At the PBE level, ScAs (Fm-3m) (on the lattice of ScP) shows a calculated band gap of 0.00 eV. Measurements on unstrained ScAs (Fm-3m) find a band gap of 0 eV (metallic, no gap).
At the LDA level, sphalerite-type cadmium selenide ((111) plane strained biaxially by +0.8%) shows a volume of 28.0 Å³ per atom. Experimentally, unstrained CdSe (P63mc) has a volume of 28.05 Å³/atom (diffraction).